Calculated properties

## Ru-Ir compound Ru₃Ir in No. 59, (100) facet, 6.4 Å thick film
hybrid DFT (HSE06) results
electron work function: 5.31 eV

## As₂O₃ in No. 5
rVV10 results
volume per atom: 17.3 Å³ per atom
measured: As2O3 (P21/c): volume 15.30 Å³/atom (diffraction)

## TaW2Mo4 in Cm
EAM (force field) results
volume per atom: 16.1 Å³ per atom

## Ca-Ir-Ga-Al compound Ca₂Ir₂GaAl in No. 15
DFT (PBEsol) results
D(E) averaged from about 0.4 eV below to about 0.4 eV above EF: 0.404 states/eV per atom

## Ag₂CdGeSe₃Te(010) slab in No. 8, 8.4 Å thick film
hybrid DFT (HSE06) results
ionisation energy: 6.18 eV

## TiCo in Pnma, (010) surface, 6.1 Å film
hybrid DFT (HSE06) results
D(E) averaged from about 0.2 eV below to about 0.2 eV above EF: 0.686 states/eV per atom

## cesium fluoride CsF₂ in No. 139
DFT (r2SCAN) results
ΔHf: -1.87 eV/atom

## scandium indium aluminum nitride ScInAlN₃ in No. 15, (010) facet, 14.0 Å thick film
hybrid DFT (HSE06) results
EA: 4.39 eV

## NaLiH₂Se₂ in No. 34
DFT (r2SCAN) results
static dielectric constant ε0: 6.7

## In₃Al₂N₂P₃(010) slab in No. 44, 7.7 Å thick film
WC results
EA: 4.23 eV

## Hf-Pd-Au compound HfPd₄Au₄ in No. 139, (110) facet, 12.2 Å thick film
DFT (r2SCAN) results
D(E) averaged from about 0.2 eV below to about 0.2 eV above EF: 0.268 states/eV per atom

## ramsdellite-type TiO₂, Cr incorporated on the Ti sublattice, 1 of 8 replaced
HLE17 results
total spin magnetic moment of the cell: 2 Bohr magnetons
largest atomic spin magnetic moment: 2.305 Bohr magnetons

## In2Al3P5 in I-4m2, Sn substituting for P (next to 4 In), 1 in 25
DFT (r2SCAN) results
substitution energy: 2.42 eV

## V-Mo-Mn compound V₂MoMn in No. 225, Zn incorporated on the Mn sublattice, 1 of 8 replaced
TM results
remark: doubtful: it includes the strain energy of another functional's geometry
substitution energy: 0.87 eV

## CdSnGe₂O₆ in No. 15
SG4 results
effective mass of electrons: 0.92 m₀

## Tb-Al compound TbAl₂ in No. 227
DFT (PBEsol) results
D(E) averaged from about 0.4 eV below to about 0.4 eV above EF: 2.404 states/eV per atom
spin polarisation of the electronic states near the Fermi level: -78.13 %
largest atomic spin magnetic moment: 6.049 Bohr magnetons

## potassium barium cadmium telluride K₂BaCd₂Te₄ in No. 12, (010) facet, 9.2 Å thick film
DFT (r2SCAN) results
ionisation energy: 3.99 eV

## CdGeP₂ chalcopyrite
PBEsol0 results
calculated largest energy gap near the Fermi level: 2.216 eV
calculated gap between the highest occupied and lowest unoccupied levels: 2.216 eV
measured: band gap 1.8 eV (chalcopyrite, 298 K)

## Ir2Cu3Al5 in C2/m, neutral Al vacancy (next to 5 Al, 4 Cu and 2 Ir), 30-atom cell
v2-sregTM results
D(E) averaged from about 0.4 eV below to about 0.4 eV above EF: 0.346 states/eV per atom

## Pb2CdSSe2 in I4mm, neutral S-on-Cd antisite, 30-atom cell
DFT (r2SCAN) results
average outward displacement of the defect's nearest neighbors: 0.217 Å
maximum atomic displacement in the host lattice: 0.340 Å

## Ti2PSe2 in R-3m
LDA (VWN) results
D(E) averaged from about 0.2 eV below to about 0.2 eV above EF: 0.425 states/eV per atom

## Sr-Pd-In compound SrPdIn in No. 62, Pt incorporated on the Pd sublattice, 1 of 8 replaced
DFT (PBEsol) results
substitution energy: -0.32 eV

## PbRu2O6 in P-31m, neutral Kr interstitial, 27-atom cell, from the pure elements
optB88-vdW results
remark: doubtful: it includes the strain energy of another functional's geometry
defect formation energy: 4.76 eV

## TaNiGa, (110) film, about 12 Å thick, with In for the outermost Ga
DFT (PBEsol) results
D(E) averaged from about 0.2 eV below to about 0.2 eV above EF: 0.627 states/eV per atom